Calculated properties

[r2SCAN50] lithium cobalt phosphate (#15), neutral Co-on-Li antisite defect (Co_Li), periodic cell with 42 atoms (remark: doubtful): calculated width of the largest electronic gap close to EF = 6.113 eV [experimental value: undoped LiCoPO4 (Pnma): optical gap = 4.6 eV (powder, main absorption edge in diffuse reflectance)]
[PBEsol] Ti₅NbRu₆ (#71), neutral Ti-site vacancy (V_Ti) (site 2 of 3), periodic cell with 24 atoms: density of states N(E) averaged over approximately EF ± 0.4 eV = 0.355 states/eV per atom
[r2SCAN+rVV10] Ba2ZnO3 (C2/c), Pd substituting for Zn, 1 in 4: substitutional energy = 3.20 eV
[HSE06] Au2AgTe4 (C2/c), neutral Au-on-Ag antisite, 28-atom cell: density of states N(E) averaged over approximately EF ± 0.4 eV = 0.303 states/eV per atom
[PBEsol+DMFT] Sc₂Co₃Pt (#166): largest screened d-shell local moment in the paramagnetic phase = 0.350 μB, max. instantaneous d moment = 1.482 μB
[PBEsol] Sc₃ZnAl₂(110) surface (#123), 9.3 Å slab (remark: doubtful: the cells may differ in a second way, such as a distortion that only some of them made, so their differences needn't come from the stated change): workfunction = 3.76 eV
[HISS] Sc₄Te₄Se(110) surface (#12), 11.3 Å slab (remark: doubtful: it includes the strain energy of another functional's geometry): surface formation energy = 0.96 J/m²
[r2SCAN+rVV10] YPd9In2 (P4/mmm), Ni substituting for Pd (site 4 of 4), 1 in 18: density of states N(E) averaged over approximately EF ± 0.4 eV = 0.595 states/eV per atom, spin polarisation of the electronic states near the Fermi level = -12.38 %, net magnetic moment of the simulation cell (spin only) = 1.204 μB, maximum local spin moment = 0.866 μB
[r²SCAN] MnAu₂Ag₆(001) surface (#12), 18.1 Å slab: surface formation energy = 0.98 J/m²
[PBEsol] Hf₆CN (#163), neutral interstitial C (Cᵢ), periodic cell with 32 atoms: density of states N(E) averaged over approximately EF ± 0.4 eV = 0.742 states/eV per atom
[HISS] K₂CdGeSe₄(100) surface (#82), 3.8 Å slab: calculated bandgap = 2.77 eV
[PET-OMat-S (machine-learned potential)] iron monoaluminide (#74): average volume per atom = 12.5 A^3/atom [experimental value: FeAl (Pm-3m): volume = 12.32 Å³/atom (diffraction)]